Computed values

[DFT-LDA] CoCNO₂H₅Cl₂ (#15): largest atomic spin magnetic moment = 2.446 μ_B
[HISS] (110) Ra₂LuMoO₆ surface (#225), 8.9 Å thin film (remark: doubtful: it includes the strain energy of another functional's geometry): E_surf = 1.1 J/m^2
[DFT-LDA] (101̄1) LiSnAs surface (#166), 14.4 Å thin film (remark: doubtful: it includes the strain energy of another functional's geometry): E_surf = 0.5 J/m^2
[DFT-LDA] V2Sn (I4/mmm), (110) surface, 4.6 Å film: E_vac − EF = 4.7 eV
[hybrid DFT (HSE06)] (100) YRhBi₂ surface (#129), 4.5 Å thin film: ionisation energy = 4.2 eV
[HISS] (010) Cs₂SrZn₂S₄ surface (#12), 4.1 Å thin film: electron affinity (EA) = 1.7 eV
[PBEsol+DMFT] CoPtNi₂ (#119): maximum long-time d-shell magnetic moment in the paramagnetic phase = 1.429 μ_B, largest instantaneous d-electron local moment = 1.836 μ_B, effective mass enhancement = 2.814
[DFT-LDA] Bi₃PS₃ (#11), neutral P-site vacancy (VP), 28-atom host supercell: computed HOMO-LUMO gap = 0.000 eV
[DFT (PBEsol)] RhNi4 (I4/mmm): magnetic moment = 0.6 μB/atom
[DFT (PBEsol)] CoAu5In4 (Cm), (010) surface, 6.6 Å film (remark: doubtful): E_surf = 1.0 J/m^2
[SevenNet-0 (machine-learned potential)] CrCu₇ (#225), vanadium at the Cr position, on 1 of 4 sublattice sites: substitutional energy = -0.3 eV
[DFT-LDA] CoAu2Cu3Sn6 (P3m1), neutral Au vacancy (next to 1 Co, 1 Cu and 6 Sn), 36-atom cell: average DOS within approximately ±0.4 eV of the Fermi level = 0.471 states/eV per atom
[HSE03] AgAl (#221) (remark: doubtful): average DOS within approximately ±0.4 eV of the Fermi level = 0.408 states/eV per atom
[r²SCAN+rVV10] NbW₃SSe₇ (#6), neutral Se-on-W antisite (SeW) (site 2 of 3), 24-atom host supercell: average DOS within approximately ±0.4 eV of the Fermi level = 0.442 states/eV per atom
[DFT (r2SCAN)] Fe2AlB2 (P4/mbm), (100) surface, 8.3 Å film (remark: doubtful): E_vac − EF = 4.7 eV
[r²SCAN-L] TiTaNbIr (#216), neutral Nb-on-Ta antisite (NbTa), 32-atom supercell, elemental reference states (remark: doubtful: it includes the strain energy of another functional's geometry): formation energy = 0.1 eV
[DFT (r2SCAN)] Cu₄Zn₃ (#139), neutral Cu-on-Zn antisite (CuZn) (next to 10 Cu and 4 Zn), supercell of 35 atoms, under zinc-rich conditions: formation energy = 0.4 eV
[HSE06@PBE] low-cristobalite AlPO4 (C2221), (110) surface, 5.1 Å film: computed energy band gap = 7.7 eV [measured: bulk AlPO4 (phase not stated): optical gap = 8.1 eV]
[PET-OMat-S (machine-learned potential)] TaNb3Pt8 (Immm): modulus of rigidity (Hill average) = 69.12 GPa, E_VRH = 188.5 GPa, ω_max(Γ) of the simulation cell = 197.5 cm⁻¹, Poisson's ratio (Voigt–Reuss–Hill average) = 0.363, aggregate compressional wave velocity VP = 4.363 km s⁻¹, transverse elastic wave velocity in the polycrystal = 2.021 km s⁻¹
[hybrid DFT (HSE06)] Sc₄As₃Te (#194): average DOS within approximately ±0.4 eV of the Fermi level = 0.249 states/eV per atom, modulus of rigidity (Hill average) = 57.60 GPa, E_VRH = 141.5 GPa, C11 = 157.1 GPa, C12 = 48.89 GPa, C13 = 56.62 GPa
[PET-MAD-S 1.6 (machine-learned potential)] RaCoN₃ (#12): modulus of rigidity (Hill average) = 13.15 GPa, E_VRH = 36.33 GPa, Poisson's ratio (Voigt–Reuss–Hill average) = 0.381, aggregate compressional wave velocity VP = 3.483 km s⁻¹, transverse elastic wave velocity in the polycrystal = 1.527 km s⁻¹, elastic Debye temperature θD = 191.5 K
[DFT (PBEsol)] Y₆PdNi (#26), Sc at the Y position (ScY) (site 2 of 4), on 1 of 24 sublattice sites: computed HOMO-LUMO gap = 0.000 eV
[rev-vdW-DF2] Lu₂S₂Te (#71): E_form = -1.9 eV atom⁻¹
[BEEF-vdW] Be₂H₄BNO₃F₂ (#146), neutral Be interstitial (Beᵢ), 52-atom host supercell: computed max. energy gap near EF = 5.585 eV, computed HOMO-LUMO gap = 5.585 eV [measured: undoped Be2H4BNO3F2 (R32): optical gap = 8.12 eV (UV absorption edge)]